DFT results

compound, symmetry, system, method, remark, result, observed
B2 CuPd, Pm-3m, "+2% biaxial strain in the (001) plane, other dimensions held", DFT-PBEsol, -, average distance from each atom to its closest neighbor 2.600 Å; d_min(Pd–first shell) 2.600 Å; longest Pd–neighbour distance in the first coordination sphere 2.600 Å, -
CoZn2Ta2O8, C2/c, -, PBE+U, -, unit cell dimension a 19.30 Å; b 5.937 Å; cell parameter along the c axis 5.283 Å; interaxial angle β in the conventional cell 90.10 °, -
Ga, Cmce, -0.5% biaxial strain in the (100) plane, SevenNet-0 (machine-learned potential), doubtful: it relaxed to a cell whose proportions differ from the given one's by over 8%, atomic volume 20.2 A^3/atom, unstrained Ga (Cmce): volume = 19.59 Å³/atom (diffraction)
ordered Hf0.75Ti0.25O2, Immm, "biaxial ε_∥ = +1.5%, (001) plane", PET-OMAD-S (machine-learned potential), -, atomic volume 12.1 A^3/atom, -
rock-salt titanium nitride, Fm-3m, -3% [001] uniaxial strain, GFN1-xTB (tight binding), -, "ΔE vs. the undeformed cell 7.227 meV atom⁻¹; σ (uniaxial, tension positive) -8.848 GPa", -
InAl4BN6, P3m1, -, DFT-PBE, -, effective mass of electrons 0.49 m_0, -
Au8S, F-43m, under an applied pressure of 4 GPa, DFT (LDA), -, D(E) averaged from about 0.2 eV below to about 0.2 eV above E_F 0.140 states/eV per atom, -
RhCu, P-6m2, -, DFT-PBEsol, -, atomic volume 12.8 A^3/atom, -